{"compound": "Pt2Si", "space_group": "I4/mmm", "system": "-0.5% biaxial strain in the (001) plane", "method": "GGA-PBEsol", "strain normal to the (001) plane [%]": 0.643}
{"compound": "BiSbO4", "space_group": "Cmmm", "system": "+1.6% biaxial strain in the (001) plane", "method": "rev-vdW-DF2", "remark": "doubtful", "mean electron effective mass [electron masses]": 0.36}
{"compound": "orthorhombic RbPbI2Br", "space_group": "Pmmm", "system": "at 1.5 GPa, started as P21/m", "method": "r²SCAN", "lattice constant a [Å]": 4.364, "lattice constant b [Å]": 5.715, "lattice constant c [Å]": 8.336, "density [g/cm³]": 5.003, "mean distance to the nearest neighbour [Å]": 3.230, "shortest distance from Pb to another atom [Å]": 2.857}
{"compound": "SnPbSSe", "space_group": "P3m1", "system": "on the lattice of ZnPbSSe", "method": "rev-vdW-DF2", "mean distance to the nearest neighbour [Å]": 2.623, "mean distance from the Sn site to its 4 nearest neighbours [Å]": 2.667}
{"compound": "elemental antimony", "system": "two-dimensional crystal", "method": "HSE06@PBE", "electron affinity [eV]": 3.38}
{"compound": "MnVNP", "space_group": "Cc", "system": "+0.8% biaxial strain in the (001) plane", "method": "GGA-PBEsol", "lattice constant a [Å]": 6.553, "lattice constant b [Å]": 10.20, "lattice constant c [Å]": 5.206, "density [g/cm³]": 5.761, "mean distance to the nearest neighbour [Å]": 1.992, "shortest distance from V to its first shell of neighbours [Å]": 1.969}
{"compound": "Al2TaNbO8", "space_group": "Pnc2", "system": "+0.75% biaxial strain in the (100) plane", "method": "r²SCAN", "remark": "doubtful", "mean electron effective mass [electron masses]": 1.12}
{"compound": "ZrGeSi2O8", "space_group": "C2", "system": "-1.5% biaxial strain in the (100) plane", "method": "GGA-PBEsol", "computed band gap [eV]": 4.44}
{"compound": "ZrMoSi4", "space_group": "P2", "system": "-0.8% biaxial strain in the (010) plane", "method": "r²SCAN", "volume [Å³ per atom]": 14.7}
{"compound": "anatase titanium(IV) oxide", "space_group": "I4_1/amd", "method": "GGA-PBE", "energy relative to the Pnma structure [meV/atom]": -7.13}
{"compound": "monoclinic MgGeO2", "space_group": "C2/m", "system": "at 3 GPa", "method": "rev-vdW-DF2", "lattice constant a [Å]": 4.287, "lattice constant b [Å]": 4.204, "lattice constant c [Å]": 10.36, "density [g/cm³]": 4.589, "mean distance to the nearest neighbour [Å]": 2.034, "mean distance from the Mg site to its 5 nearest neighbours [Å]": 2.117}
{"compound": "MoSnTe4", "space_group": "P3m1", "method": "rVV10", "formation energy [eV per atom]": 0.05}
{"compound": "monoclinic BaPbZr2O6", "space_group": "Cm", "method": "GGA-PBEsol", "remark": "without LO-TO splitting", "highest zone-center phonon frequency [cm⁻¹]": 718}
{"compound": "rhombohedral calcium subnitride", "space_group": "R-3m", "method": "PBE+D3(BJ)", "volume [Å³ per atom]": 23.0, "experiment": "volume 24.02 Å³/atom (298 K, diffraction)"}
{"compound": "tetragonal ordered Hf0.5Zr0.5O2", "space_group": "P-4m2", "system": "-2.25% biaxial strain in the (001) plane, other dimensions held", "method": "HSE06@PBE", "computed smallest direct gap [eV]": 6.472}
{"compound": "MnPtNi2", "space_group": "C2/m", "method": "GGA-PBEsol", "density of states within about 0.2 eV of the Fermi level [states/eV per atom]": 1.170, "mean Fermi velocity [10⁵ m/s]": 2.489, "spin polarisation near the Fermi level [%]": -46.88, "largest spin moment on one atom [μB]": 3.368}
{"compound": "LiBaGaP2", "space_group": "I-4m2", "system": "+2% uniaxial strain along [001]", "method": "GGA-PBEsol", "lattice constant a [Å]": 3.956, "lattice constant c [Å]": 13.33, "density [g/cm³]": 4.392, "mean distance to the nearest neighbour [Å]": 2.640, "shortest distance from Ba to its first shell of neighbours [Å]": 3.366, "longest distance from Ba to its first shell of neighbours [Å]": 3.366}
{"compound": "hexagonal TaMoN2", "space_group": "P-6m2", "method": "GGA-PBE", "lattice constant a [Å]": 2.915, "lattice constant c [Å]": 11.38, "density [g/cm³]": 12.09, "mean distance to the nearest neighbour [Å]": 2.197, "shortest distance from Ta to its first shell of neighbours [Å]": 2.209, "longest distance from Ta to its first shell of neighbours [Å]": 2.234}
{"compound": "2H-Si0.5Ge0.5", "method": "PBE+SOC", "volume [Å³ per atom]": 22.1}
{"compound": "SnMgO2", "system": "two-dimensional crystal", "method": "GGA-PBE", "lattice constant a [Å]": 4.504, "lattice constant b [Å]": 5.041, "mean distance to the nearest neighbour [Å]": 2.024, "height between the outermost atoms [Å]": 6.761}
{"compound": "Ga3Al3N5As", "space_group": "Cm", "system": "-2% biaxial strain in the (010) plane", "method": "PET-OMat-S (machine-learned potential)", "energy relative to the unstrained cell [meV/atom]": 9.095, "mean in-plane stress, positive in tension [GPa]": -5.471}
{"compound": "trigonal PbZnI4", "space_group": "P3m1", "method": "GGA-PBEsol", "computed band gap [eV]": 1.33}
{"compound": "orthorhombic FeZrN2Cl", "space_group": "F222", "method": "GGA-PBEsol", "net magnetic moment [μB per atom]": 0.00}
{"compound": "orthorhombic NbVSe4", "space_group": "Cmmm", "method": "LDA", "remark": "not the ground state", "density of states within about 0.2 eV of the Fermi level [states/eV per atom]": 0.856, "spin polarisation near the Fermi level [%]": 38.07, "largest spin moment on one atom [μB]": 1.120}